Computed values

1. Ba4CaCu3O8 (I4/mmm): DFT-r2SCAN cell volume per atom 16 Å³/atom
2. KCuCoSe₂ (I4̄m2): DFT-r2SCAN shear elastic modulus 16 GPa, tensile modulus 42 GPa
3. LuFe₂O₄ (P2/m): r²SCAN+U net magnetization 0.0 μB per atom; vs experiment: LuFe2O4 (charge-ordered layered rhombohedral-derived, R-3m): saturation moment per atom = 0.4143 μB (magnetisation)
4. BaSb2O4 (C2221): r²SCAN+rVV10 volumetric mass density 6.01 g/cm³, cohesion energy 4.72 eV atom⁻¹
5. CsLiNb₂O₆ (P3̄): DFT-HSE06 theoretical band gap 5.4 eV
6. Ti₃In (Pm3̄n): DFT-r2SCAN largest local moment 0.63 Bohr magnetons, net magnetization 0.00 T, absolute value of the spin polarization at EF 0.0 %, energy advantage of parallel spin alignment over the best alternative arrangement -4 meV per magnetic atom
7. SrMnO₂ (P3₁21): r²SCAN+rVV10 formation energy -2.5 eV atom⁻¹
8. BaPdRuO5 (Cmcm): DFT-r2SCAN cell volume per atom 14 Å³/atom
9. TlMnTe₂ (P6₃/mmc): DFT-r2SCAN formation energy -0.4 eV atom⁻¹
10. MgBe₄S₅ (I4̄), compare: mixture: LDA against the same mixture ΔE_LDA vs. competing-phase mixture 57 meV/atom
11. Na₂PdC₂ (Fddd): r²SCAN+rVV10 net magnetization 0.0 μB per atom
12. CaFeO₃ (Pnma): DFT-r2SCAN (remark: the magnetic order is undecided) net magnetization 0.8 μB per atom
13. Sc₃CNF₂ (R3m): r²SCAN+rVV10 shear elastic modulus 76 GPa, tensile modulus 182 GPa
14. Zn₂(BO₃)(OH) (P2₁): DFT-r2SCAN theoretical band gap 3.6 eV; vs experiment: band gap = 5.33 eV (powder, 295 K, diffuse reflectance)
15. B₂F₄ (P2₁/c): optB86b-vdW volumetric mass density 2.02 g/cm³, decomposition energy (negative if stable) 121 meV/atom; vs experiment: density = 1.92 g/cm³ (monoclinic, calculated from unit cell)
16. Np₂C (R3̄m): r²SCAN+rVV10 formation energy 0.1 eV atom⁻¹
17. SrMg₅Bi₄ (P3̄m1): r²SCAN+rVV10 shear elastic modulus 20 GPa, tensile modulus 51 GPa
18. NiMnF₆ (Fm3̄m): r²SCAN+U cell volume per atom 14 Å³/atom
19. Li₅BO₄ (Amm2): a learned potential, on a structure that the potential relaxed and DFT didn't MLIP-relaxed volume (no DFT relaxation) 9.35 Å³/atom, formation energy from a machine-learning potential on its own relaxed structure without DFT relaxation -2.275 eV atom⁻¹, ML-potential decomposition energy (negative if stable, structure relaxed by the potential and not by DFT) 130 meV/atom
20. perovskite LaInO₃: DFT-HSE06 cell volume per atom 14 Å³/atom; vs experiment: volume = 13.97 Å³/atom (295 K, diffraction)
21. SrHfF₆ (Fm3̄m): DFT-r2SCAN volumetric mass density 3.66 g/cm³, decomposition energy (negative if stable) 36 meV/atom, cohesion energy 5.81 eV atom⁻¹
22. ThCoAl₂P (I4mm): DFT-r2SCAN bulk elastic modulus 111 GPa
23. RbCo₂O₃(TeO₃) (R3): DFT-HSE06 theoretical minimum vertical gap between the valence and conduction bands 1.92 eV
24. TlGa₂ClF₆ (Cm): DFT-HSE06 theoretical band gap 4.9 eV
25. K₂LiScF₆ (Fm3̄m): DFT-PBE theoretical band gap 6.9 eV
26. B2 BaTe: DFT-PBE formation energy -1.7 eV atom⁻¹; vs experiment: BaTe (Fm-3m): formation enthalpy = -64.4 kcal/mol (298 K)
27. α-WB (I41/amd): DFT-PBE volumetric mass density 15.42 g/cm³, decomposition energy (negative if stable) -57 meV/atom, cohesion energy 7.69 eV atom⁻¹, DOS at the Fermi level 0.30 per eV per atom; vs experiment: density = 16 g/cm³ (δ, tetragonal), cohesive energy = 7.73 eV per atom (tetragonal, atomization energy from thermochemical data at 298 K)
28. Li14Si3O13 (C2), ion: Li, by: vacancy, directions: 1: a learned potential (on structures that it relaxed and DFT didn't) activation energy for lithium migration by the vacancy mechanism along the most favourable path, from a machine-learned interatomic potential 0.37 eV
29. BaCo₂Ge₂ (I4/mmm): DFT-r2SCAN volumetric mass density 6.59 g/cm³, decomposition energy (negative if stable) 53 meV/atom, cohesion energy 4.18 eV atom⁻¹, DOS at the Fermi level 0.29 per eV per atom
30. Ca₂IrN₂ (I4/mmm): DFT-r2SCAN formation energy -0.8 eV atom⁻¹
31. KLiS (F4̄3m): DFT-PBE net magnetization 0.0 μB per atom
32. double perovskite Ca₂CoWO₆: r²SCAN+U lower of the donor d fraction at the top of the valence band and the acceptor d fraction at the bottom of the conduction band 48 %